Simulation summary

[rVV10] GaB3N2P2 (Pmm2): atomic volume = 14.1 Å^3/atom
[r2SCAN+D3(BJ)] W4SeS7 (Cm): lattice parameter a = 25.60 Å, b lattice parameter = 3.185 Å, cell parameter along the c axis = 5.513 Å, mass density = 7.857 g/cc, mean NN distance = 2.414 Å, ∠(a, c) of the conventional cell = 102.4 °
[PBEsol] wurtzite AlN (P63mc): VRH shear modulus G = 117.5 GPa, Hill Young's modulus EH = 295.3 GPa, elastic stiffness constant C11 = 378.0 GPa, elastic stiffness constant C12 = 139.0 GPa, elastic stiffness constant C13 = 109.4 GPa; vs measured: shear modulus 126 GPa (ceramic, hot-pressed), Young's modulus 350 GPa (typical value), C11 410.5 GPa (single crystal, 300 K), C12 140 GPa (wurtzite, 300 K), C13 100 GPa (wurtzite, 300 K)
[PBE] SiGe (P63/mmc) (remark: doubtful): N(E) within ~0.2 eV of EF = 0.349 states/eV per atom
[LDA (VWN)] Li2MnN2 (P-3m1): maximum local spin moment = 2.591 μB
[PBE] Al3Sb2As (I-4m2) (remark: doubtful): direction-averaged optical dielectric constant = 12.01
[PBEsol] ZrTi3Nb2N6 (P4/mmm), under uniaxial strain of +1.5% in the [100] direction: N(E) within ~0.4 eV of EF = 0.434 states/eV per atom, energy difference ΔE with respect to the unstrained lattice = 2.724 meV/atom, σ_uniaxial (tensile > 0) = 5.833 GPa
[PBEsol] inverse perovskite Rb3AuO: atomic volume = 32.7 Å^3/atom; vs measured: volume 33.29 Å³/atom (diffraction)
[r2SCAN+D3(BJ)] alpha-BiI (C2/m), input structure: variant 2 in space group C2/m (remark: doubtful: it includes the strain energy of another functional's geometry): total energy with respect to the C2/m structure (form 1) = 0.880 meV/atom
[PBE] ordered Mg0.4Zn0.6O (Imm2): formation energy per atom = -1.89 eV atom⁻¹
[r2SCAN+rVV10] Pd2Cu2InSnBi2 (P3m1), [1-100], [0001] shear strain component = +3.38%: computed band gap = 0.00 eV
[LDA] cubic perovskite PbSnO3 (Pm-3m), at 4 GPa: atomic volume = 12.7 Å^3/atom; vs measured: PbSnO3 (Fd-3m) at ambient pressure: volume 15.39 Å³/atom (diffraction)